DFT results

compound, symmetry, system, experiment, functional, remark, result
α-SnO, P4/nmm, "sheet, 1 layer", "SnO (P4/nmm): electron affinity 3.8 eV (printed film about 4 nm thick, UPS)", DFT-LDA, -, electron affinity (EA) 2.8 eV
Ni₅CoMnFe₅, Cm, -, -, BEEF-vdW, -, magnetic moment 1.7 μB/atom
Al₅Ti, C2/m, -, -, HSE06 hybrid DFT, -, DOS near E_F (about ±0.2 eV) 0.512 states/eV per atom
Cu₂YO₄, C2/c, "Cd_Cu center, site fraction 1/8", -, r2SCAN meta-GGA, -, DOS near E_F (about ±0.4 eV) 0.124 states/eV per atom; near-E_F spin polarization 52.55 %; M_tot per cell 3 μB; maximum local spin moment 0.578 μB
AlGa₃BAs₅, Cm, "Sn_Ga center (site 2 of 3), site fraction 1/15", -, r2SCAN meta-GGA, -, lattice parameter along the a axis 12.87 Å; unit-cell parameter b 3.922 Å; lattice constant c 9.541 Å; average nearest-neighbor distance at the 4-coordinate dopant site 2.587 Å; volume change per atom 1.246 %
InBa(001), Cmcm, 11.0 Å thick film, -, r2SCAN meta-GGA, -, vacuum work function 2.5 eV
Nb3WMo6, P21/m, "(100) surface, 15.0 Å film", -, DFT (PBEsol), -, DOS near E_F (about ±0.2 eV) 0.714 states/eV per atom
Hf2TiCu4Si4, C2/m, "neutral Cu vacancy, 33-atom cell", -, HSE06 hybrid DFT, -, DOS near E_F (about ±0.4 eV) 0.314 states/eV per atom
PdPt₂Fe₃(001), P2/m, 19.6 Å thick film, -, mTASK, -, magnetic moment 1.8 μB/atom
AlZnRhIr(110), F-43m, 8.4 Å thick film, -, r2SCAN+SOC, doubtful, DOS near E_F (about ±0.2 eV) 0.479 states/eV per atom
GaScY₂N₄, C2/m, -, -, r2SCAN+D3(BJ), -, average electron effective mass 0.32 m0
Cu₆Au₅Ag₄, R3, -, -, r2SCAN meta-GGA, -, V/N 17 Å³/atom
ScZr2InN, P4/mmm, "neutral Sc-on-Zr antisite, 30-atom cell, from the pure elements", -, r2SCAN+rVV10, -, defect formation energy -0.6 eV
TaLuO₄, I4₁/a, -, TaLuO4 (P2/c): volume 11.92 Å³/atom (diffraction), HSE06 hybrid DFT, -, V/N 12 Å³/atom
Sc4AsS3, I4/mmm, "neutral S vacancy (site 1 of 2), 32-atom cell", -, HSE06 hybrid DFT, -, DOS near E_F (about ±0.4 eV) 0.410 states/eV per atom
Mg4Zn3, P6/mmm, "Ag substituting for Mg (14-fold site), 1 in 24", -, HSE06 hybrid DFT, doubtful: it includes the strain energy of another functional's geometry, substitutional energy -0.2 eV
PtMo(101), P4/mmm, 11.3 Å thick film, -, r2SCAN+SOC, -, surface formation energy 2.4 J/m2
TiHf₂Ge₂, P4/mbm, -, -, r2SCAN meta-GGA, -, DOS near E_F (about ±0.2 eV) 0.703 states/eV per atom
NbSn3S8, -, sheet, -, r2SCAN meta-GGA, "doubtful: the k-points may have missed a band edge, or a crossing of bands", IP 5.8 eV
Al₃Ni₃PtCo, Amm2, -, -, HSE06 hybrid DFT, -, V/N 12 Å³/atom
Nb₂Ta₃Te₄, Cm, -, -, r2SCAN meta-GGA, doubtful: it relaxed to a cell whose proportions differ from the given one's by over 8%, bulk modulus B 59 GPa
In₂FeTi₆, P-62m, "Zr_Ti center (13-fold site), site fraction 1/18", -, HSE06 hybrid DFT, -, DOS near E_F (about ±0.4 eV) 0.724 states/eV per atom
Cu₇Rh, Fm-3m, "Rh_Cu× center (next to 10 Cu and 2 Rh), calculated in a cell of 32 atoms", -, HSE06 hybrid DFT, -, DOS near E_F (about ±0.4 eV) 0.324 states/eV per atom
delafossite ScCuO2, R-3m, "Ag substituting for Cu, 1 in 7", "undoped ScCuO2 (3-layer polytype, R-3m): optical gap 3.88 eV (powder, UV-vis absorption spectra)", r2SCAN+rVV10, -, calculated widest DOS gap near the Fermi level E_F 2.501 eV; calculated electronic gap between occupied and empty levels 2.501 eV
Y₅SbBi₄(110), I4/m, 13.9 Å thick film, -, WC, -, DOS near E_F (about ±0.2 eV) 0.140 states/eV per atom
Bi₃NaO₄Br₂(110), Amm2, 5.9 Å thick film, -, DFT (PBEsol), -, surface formation energy 0.6 J/m2
Bi2IBr5, P1, -, -, SCAN+rVV10, -, mixing energy relative to BiBr₃ and BiI₃ in the R-3 structure 3.089 meV per atom
AlZn₂AgLa₄(10-10), R-3m, 7.6 Å thick film, -, r2SCAN+SOC, doubtful: it includes the strain energy of another functional's geometry, surface formation energy 1.0 J/m2
ZnCdMgO₃, P-4m2, "Va_Zn× center, calculated in a cell of 48 atoms", -, DD-PBE0, doubtful, calculated widest DOS gap near the Fermi level E_F 1.926 eV
InMnVF6, P312, "(11-20) surface, 11.0 Å film", -, r2SCAN meta-GGA, -, IP 5.3 eV
Sn₃RhLa, I4mm, "Bᵢ× center, calculated in a cell of 25 atoms", -, optB88-vdW, -, DOS near E_F (about ±0.4 eV) 0.403 states/eV per atom
SnInCu₆(11-20), P-6m2, 10.9 Å thick film, -, HSE06 hybrid DFT, -, calculated E_gap 0.0 eV